First-principles data

Q: What does r2SCAN give for the (100) surface of D023 HfAl3 (I4/mmm) (7.9 Å film)?
A: The work function is 4.36 eV.

Q: What does r2SCAN give for the (001) surface of tetragonal TiPt8 (#139) (film 5.9 angstroms in thickness)?
A: The work function is 5.34 eV.

Task: estimate the PBEsol result for the (11-20) surface of rhombohedral TiNiSi4 (#166) (film 7.3 angstroms in thickness).
Answer: work function 4.58 eV

Task: estimate the LDA result for the (110) surface of cubic VCoSi (#216) (film 9.5 angstroms in thickness).
Answer: work function 4.72 eV

Task: estimate the PBEsol result for the (11-20) surface of rhombohedral TiNbCN (#160) (film 9.2 angstroms in thickness).
Answer: work function 3.62 eV

Q: What does PBEsol give for the (001) surface of orthorhombic Fe3Ni2 (#71) (film 19.7 angstroms in thickness)?
A: The work function is 4.56 eV.

Task: estimate the PBE result for the (010) surface of monoclinic TiTaAl6 (#12) (film 5.7 angstroms in thickness).
Answer: work function 4.09 eV

Q: What does PBE give for an isolated sheet of monoclinic NbSnS4 (#12) (2L)?
A: The work function is 5.82 eV.

Task: estimate the PBE result for the (001) surface of orthorhombic Ba2BiSb2 (#71) (film 10.0 angstroms in thickness).
Answer: work function 1.48 eV

Task: estimate the MS2 result for the (010) surface of TaWGeSi3 (Amm2) (6.9 Å film).
Answer: work function 4.33 eV

Task: estimate the rev-vdW-DF2 result for the (100) surface of monoclinic Ti2W3 (#12) (film 19.3 angstroms in thickness).
Answer: work function 4.58 eV

Q: What does PBE give for the (110) surface of tetragonal MnNi2 (#139) (film 7.5 angstroms in thickness)?
A: The work function is 4.44 eV.

Task: estimate the PBEsol result for the (010) surface of NbMo5 (Cmmm) (4.5 Å film).
Answer: work function 4.54 eV

Q: What does PBEsol give for the (010) surface of orthorhombic K2PdO2 (#71) (film 7.9 angstroms in thickness)?
A: The work function is 2.35 eV.

Q: What does LDA give for the (110) surface of tetragonal Mn2ZnAl (#123) (film 5.7 angstroms in thickness)?
A: The work function is 4.42 eV.

Task: estimate the PBE result for the (0001) surface of rhombohedral Zr3N2 (#167) (film 7.9 angstroms in thickness).
Answer: work function 4.37 eV

Q: What does PBEsol give for the (010) surface of TiW4 (Fmmm) (4.5 Å film)?
A: The work function is 4.73 eV.

Task: estimate the PBEsol result for the (11-20) surface of rhombohedral Ti2CN (#166) (film 7.5 angstroms in thickness).
Answer: work function 3.36 eV

Task: estimate the PBEsol result for the (10-10) surface of LiC6 (P6/mmm) (3.7 Å film).
Answer: work function 6.21 eV

Q: What does PBE give for the (010) surface of orthorhombic ordered WGe0.5Si1.5 (#38) (film 6.9 angstroms in thickness)?
A: The work function is 4.34 eV.

Task: estimate the PBEsol result for a (11-20) film of PdAu (about 8 Å thick ({110} on the underlying cubic axes), with Ni for the outermost Pd).
Answer: work function 4.94 eV

Q: What does RPBE give for an isolated sheet of monoclinic NbWS4 (#8) (2L)?
A: The work function is 5.89 eV.

Q: What does PBE give for the (100) surface of monoclinic NbAsP (#12) (film 8.0 angstroms in thickness)?
A: The work function is 4.54 eV.

Task: estimate the revPBE result for the (001) surface of δ-TiN (film 4.2 angstroms in thickness).
Answer: work function 2.44 eV
Experiment gives TiN (Fm-3m) a work function of 3.9 eV (device electrode).

Task: estimate the PBE+D3 result for the (110) surface of LiZn (Pm-3m) (10.7 Å film).
Answer: work function 3.56 eV

Q: What does PBE give for the (11-20) surface of trigonal VNbCN (#156) (film 5.8 angstroms in thickness)?
A: The work function is 3.58 eV.

Q: What does LDA give for the (100) surface of HfTi (C2) (6.6 Å film)?
A: The work function is 3.33 eV.

Q: What does r2SCAN give for Cl replacing Se (next to 2 Ti and 1 Zr) in a sheet of ordered Zr0.5Ti0.5Se2 (substituted fraction x = 1/24)?
A: The work function is 5.28 eV.

Q: What does LDA give for a thin (11-20)-oriented layer of SbAs (roughly 10 Å in thickness, outermost Sb sites occupied by Bi)?
A: The work function is 4.43 eV.

Q: What does HSEsol give for the (010) surface of orthorhombic MgCdZn2O4 (#38) (film 4.0 angstroms in thickness)?
A: The work function is 6.05 eV.

Task: estimate the PBE+D3(BJ) result for an isolated sheet of 1T-TiTe2 (4L).
Answer: work function 4.83 eV
In the lab, TiTe2 (1T-CdI2 type, P-3m1) shows a work function of 5.5 eV ((001) face, very-low-energy electron diffraction).

Task: estimate the LDA result for the (10-10) surface of MgAl (R-3m) (3.5 Å film).
Answer: work function 3.50 eV